BeCd3S2Te2 (space group R3m, No. 160); PBEsol; bulk modulus 53 GPa
rock salt magnesium oxide; PBEsol; bulk modulus 158 GPa [experimental value: bulk modulus 160 GPa (NaCl-type cubic, powder, 300 K, synchrotron XRD in diamond-anvil cell)]